DFT results

Within PBE+D3(BJ), SnGe3Si2N8 (space group Pm) (+2.4% uniaxial strain along [100], other dimensions held) (remark: doubtful) is found to have a direction-averaged hole mass m_h (harmonic mean) of 1.772 m_0.
Within PBE+D3(BJ), W4Se7Te (space group Cm) is found to have a direction-averaged hole mass m_h (harmonic mean) of 0.899 m_0.
Within AM05, LaHgAl3 (space group I4mm) (remark: without LO-TO splitting) is found to have a maximum zone-center phonon frequency (no LO-TO splitting) of 360 1/cm.
When GaN (P63mc) at ambient pressure is measured, the highest zone-centre phonon is 692 cm⁻¹ (300 K, inelastic x-ray scattering). wurtzite GaN (space group P63mc) (at 7.5 GPa) was studied in GFN1-xTB (tight binding) (remark: without LO-TO splitting), where its maximum zone-center phonon frequency (no LO-TO splitting) equals 510 1/cm.
In the lab, PbTe (Fm-3m) shows a formation enthalpy of -70.7 kJ/mol (298 K). PbTe (space group P6_3/mmc) was studied in WC, where its formation energy equals -0.22 eV atom⁻¹.
In2AuSn (space group P3m1) was studied in GGA-PBE (remark: doubtful), where its Fermi-surface average of v_F equals 8.809 10⁵ m/s.
Within GFN1-xTB (tight binding), Ge7Si (space group C2/m) (+0.5% biaxial strain in the (001) plane) is found to have a strain energy of 0.501 meV atom⁻¹ and an average in-plane stress (σ_xx + σ_yy)/2 (tensile > 0) of 0.650 GPa.
Within r²SCAN, beta′-AgZn (space group Pm-3m) (-1.5% biaxial strain in the (001) plane) is found to have an electronic density of states near the Fermi level (within about 0.2 eV) of 0.236 states/eV per atom, a Fermi-surface average of v_F of 15.29 10⁵ m/s and an average in-plane stress (σ_xx + σ_yy)/2 (tensile > 0) of -0.223 GPa.
VCo2NiSi2 (space group Pmc2_1) (+2.4% biaxial strain in the (001) plane) was studied in GGA-PBEsol, where its electronic density of states near the Fermi level (within about 0.4 eV) equals 0.975 states/eV per atom, its spin polarization near E_F equals 14.68 % and its maximum local spin moment equals 0.934 Bohr magnetons.
Within PET-MAD-S 1.6 (machine-learned potential), PtPdSi (space group F-43m) is found to have a lowest zone-center optical phonon frequency (negative if imaginary) of 171.4 1/cm.
Within MACE-MPA-0 (machine-learned potential), ZnSiCS (space group P3m1) (on the lattice of CdSiCS) (remark: without LO-TO splitting) is found to have a maximum zone-center phonon frequency (no LO-TO splitting) of 444 1/cm.
HfVCN (space group R3m) was studied in LDA, where its electronic density of states near the Fermi level (within about 0.2 eV) equals 0.429 states/eV per atom and its Fermi-surface average of v_F equals 4.156 10⁵ m/s.